DFT (PBEsol) predicts that the manganese boride MnB4 (space group Pnnm) (+2% (100) biaxial strain) has a calculated E_gap of 0.00 eV.
DFT (r2SCAN) predicts that U4B3C5 (space group Pmm2) has a mean atomic volume of 11.6 A^3/atom.
PET-OMat-S (machine-learned potential) predicts that Ce2NOCl (space group P3m1) (P3m1 ordering, 100% unlike pairs) has a mean atomic volume of 19.7 A^3/atom.
r²SCAN+rVV10 gives C10H7F2N3O (space group P-1) (at a pressure of 1.5 GPa) a mean atomic volume of 9.0 A^3/atom. Experiment gives C10H7F2N3O (P-1) at ambient pressure a volume of 10.66 Å³/atom (294 K, diffraction).
DFT (r2SCAN) gives MgY2HfO6 (space group R-3) a directionally averaged hole effective mass (harmonic mean) of 1.273 mₑ, a Voigt–Reuss–Hill shear modulus of 73.14 GPa, a VRH-averaged elastic modulus E of 182.3 GPa, a C11 of 330.1 GPa and a C12 of 131.2 GPa.
hybrid DFT (HSE06) gives Ge2CdBi2 (space group I4/mmm) a calculated E_gap of 0.00 eV.
PET-OMat-S (machine-learned potential) gives the V-Re compound V4Re (space group I4/m) a K0 of 208 GPa.
DFT (PBEsol) predicts that NiTiO3 (space group R32) (remark: not the ground state) has a maximum local spin moment of 1.493 Bohr magnetons. In experiments on NiTiO3 (ilmenite, R-3), the ordered moment is 2.25 μB (for Ni).
DFT (PBEsol) predicts that K4Na2AsBi (space group P-6m2) has a Voigt–Reuss–Hill shear modulus of 9.42 GPa, a VRH-averaged elastic modulus E of 23.46 GPa, a C11 of 30.55 GPa, a C12 of 11.04 GPa, a C13 of 6.85 GPa and a C33 of 28.03 GPa.
MACE-MPA-0 (machine-learned potential) predicts that the Au-Ga-Sn compound Au2GaSn2 (space group Cmc21) (+2.4% uniaxial deformation along [010], cell otherwise fixed) has a strain energy per atom of 3.190 meV/atom and a uniaxial stress (tension positive) of 1.660 GPa.
MACE-MPA-0+D3(BJ) (machine-learned potential) predicts that C4H6N4O3S2 (space group P-1) (at a pressure of 2 GPa) has a mean atomic volume of 10.1 A^3/atom. Experiment gives C4H6N4O3S2 (P-1) at ambient pressure a volume of 10.81 Å³/atom (100 K, diffraction).
DFT (r2SCAN) predicts that Ni2Co3Ru5 (space group Amm2) (Amm2 order with 40% unlike pairs) has a magnetic moment per atom of 0.75 μB/atom.
DFT (PBEsol) gives the chromium phosphide CrP2 (space group P63/mmc) (remark: without LO-TO splitting) a highest phonon wavenumber at q = 0 (without LO–TO splitting) of 600 cm^-1.
PBEsol+SOC gives cubic double perovskite ZnUBa2O6 (+3% (001) biaxial strain) a strain energy per atom of 11.61 meV/atom and a mean biaxial stress (tension positive) of 3.974 GPa.
r²SCAN+D3(BJ) predicts that W3MoS8 (space group Imm2) (at 2 GPa) (remark: doubtful) has a CBM effective mass of 0.55 mₑ.
hybrid DFT (HSE06) predicts that the Ru-Pt-Ni-Al compound Ru3PtNiAl5 (space group P4mm) (+1.5% shear, axes [001] and [100]) has a calculated E_gap of 0.00 eV.
DFT (PBEsol) gives the titanium zirconium nitride TiZrN2 (space group C2/m) (uniaxial strain ε = -0.8% along [010]) a calculated E_gap of 0.00 eV.
DFT (PBEsol) gives the iron iridium cobalt silicide Fe4IrCoSi2 (space group P-4m2) a K0 of 249 GPa.
WC predicts that the Ca-Zn-Sn compound CaZnSn (space group P63/mmc) has a DOS near EF (about ±0.2 eV) of 0.223 states/eV per atom.
DFT (r2SCAN) gives Ir2NiSn (space group P4/mmm) a K0 of 249 GPa.
DFT (PBEsol) predicts that the Rh-Co-Pt-Al compound RhCo2Pt2Al5 (space group P4/mmm) has a DOS near EF (about ±0.2 eV) of 0.429 states/eV per atom, a spin polarization near EF of 21.61 %, a Voigt–Reuss–Hill shear modulus of 66.48 GPa, a VRH-averaged elastic modulus E of 179.4 GPa, a C12 of 171.9 GPa and a C13 of 179.1 GPa.
rev-vdW-DF2 predicts that YAlCl6 (space group C2) (-1% biaxial strain in the (001) plane) has a strain energy per atom of 1.391 meV/atom and a mean biaxial stress (tension positive) of -0.622 GPa.
PET-OMat-S (machine-learned potential) gives Cu2ZnSnS4 (space group I-4) (+1.6% biaxial strain in the (110) plane) a mean atomic volume of 20.7 A^3/atom. Measurements on unstrained Cu2ZnSnS4 (I-4) find a volume of 20.02 Å³/atom (293 K, diffraction).
PBEsol+SOC predicts that RhCo3Ag3Pt (space group P-4m2) has a magnetic moment per atom of 0.83 μB/atom.
hybrid DFT (HSE06) gives Sn2Cu2PtCoZr2 (space group P-4m2) a wavenumber of the lowest-lying optical phonon at the Brillouin zone centre (negative if imaginary) of 38.03 cm^-1.
DFT (r2SCAN) gives AlGa2NiCu2Ti3 (space group Amm2) a DOS near EF (about ±0.2 eV) of 0.565 states/eV per atom.
PET-OMat-S (machine-learned potential) gives Pt2PdAsTe (space group P21/m) a ΔEf of -0.23 eV per atom.
DFT (r2SCAN) predicts that Hg5CdSSe5 (space group P3m1) has a C44 of 11.56 GPa, a ν (Hill average) of 0.378, a longitudinal sound speed in the polycrystalline material of 3.066 km s⁻¹, a polycrystalline transverse sound velocity of 1.357 km s⁻¹ and a Debye characteristic temperature from elastic data of 148.4 K.
DFT (PBEsol) gives AgPtCu2 (space group P2/c) (-1% biaxial strain in the (001) plane) a DOS near EF (about ±0.2 eV) of 0.370 states/eV per atom, a strain energy per atom of 2.910 meV/atom and a mean biaxial stress (tension positive) of -3.259 GPa.
PET-OMat-S (machine-learned potential) gives La2YScO6 (space group P-6m2) (-1% uniaxial strain along [0001]) a mean atomic volume of 19.8 A^3/atom.
hybrid DFT (HSE06) gives the Hf-Nb-Co compound Hf5NbCo4 (space group P4/mmm) a ΔEf of -0.42 eV per atom.
optB88-vdW predicts that the cobalt germanide Co2Ge3 (space group C2/c) has a DOS near EF (about ±0.2 eV) of 0.471 states/eV per atom.